Simulation summary

## Ga4TeSe2S in P3m1
r2SCAN+D4 results
calculated lowest direct bandgap: 0.988 eV

## GaAlBN3 in P3m1, under 7.5 GPa pressure
PET-MAD-S 1.6 (machine-learned potential) results
minimum optical phonon frequency ω_min at the Γ point (imaginary modes negative): 148.3 1/cm

## LiSrZrNbO6 in F-43m
GGA-PBEsol results
formation enthalpy: -2.93 eV atom⁻¹

## In5AlP6 in P-4m2, +2.4% uniaxial strain along [001], other dimensions held
GGA-PBE results
mean NN distance: 2.554 Å
minimum first-shell distance around In: 2.589 Å
longest In–X distance (X = first-shell neighbor): 2.599 Å

## Li3SbO4 in P-43m
PBEsol+D3(BJ) results
calculated lowest direct bandgap: 3.637 eV

## RbCdGeAs2 in P-1
GGA-PBE results
cell volume per atom: 29.4 Å³/atom
expt.: volume = 27.30 Å³/atom (173 K, diffraction)

## In3AlPSb3 in R3m
PET-OMat-S (machine-learned potential) results
elastic constant C44: 23.23 GPa

## SnO, sheet, uniaxial strain of +0.8% in the sheet plane, transverse to the shortest primitive vector
GGA-PBEsol results
IP: 5.51 eV